{"formula": "Y2CoC", "sg": "Cmcm", "xc": "DFT (r2SCAN)", "volume [Å³/atom]": 19}
{"formula": "MnAlCl6", "sg": "C2", "xc": "r2SCAN+rVV10", "volume [Å³/atom]": 23}
{"formula": "Li₅SnP₃", "sg": "C2/c, no. 15", "xc": "DFT (r2SCAN)", "volume [Å³/atom]": 18}
{"formula": "CrICl₂", "sg": "C2/m, no. 12", "xc": "r2SCAN+U+rVV10", "volume [Å³/atom]": 26}
{"formula": "pyrochlore Pb₂Ta₂O₇", "xc": "DFT (r2SCAN)", "volume [Å³/atom]": 14}
{"formula": "MgAu2", "sg": "I4/mmm", "xc": "DFT (r2SCAN)", "volume [Å³/atom]": 18}
{"formula": "Sc₃Zr₂Sb₃", "sg": "P6₃/mcm, no. 193", "xc": "r2SCAN+rVV10", "volume [Å³/atom]": 23}
{"formula": "Sr₂ZnSi", "sg": "P2₁/m, no. 11", "xc": "DFT (r2SCAN)", "volume [Å³/atom]": 30}
{"formula": "ErZnAsO", "sg": "P4/nmm, no. 129", "xc": "DFT (r2SCAN)", "volume [Å³/atom]": 17}
{"formula": "CsAsSe₂", "sg": "P2₁/c, no. 14", "lab value": "volume = 33.99 Å³/atom (292 K, diffraction)", "xc": "r2SCAN+rVV10", "volume [Å³/atom]": 33}
{"formula": "Rb₂Se₂O₅", "sg": "P1, no. 1", "xc": "DFT (r2SCAN)", "volume [Å³/atom]": 21}
{"formula": "ThFe₃Al₂", "sg": "Cmmm, no. 65", "xc": "DFT (r2SCAN)", "volume [Å³/atom]": 17}
{"formula": "BaPd3Sn", "sg": "Imma", "xc": "DFT (r2SCAN)", "volume [Å³/atom]": 24}
{"formula": "InGa2P3", "sg": "Cc", "xc": "DFT (r2SCAN)", "volume [Å³/atom]": 22}
{"formula": "Y15RuO16(O2)8", "sg": "Cm", "xc": "DFT (r2SCAN)", "volume [Å³/atom]": 13}
{"formula": "Tb₂NiGa", "sg": "Amm2, no. 38", "xc": "DFT (r2SCAN)", "volume [Å³/atom]": 22}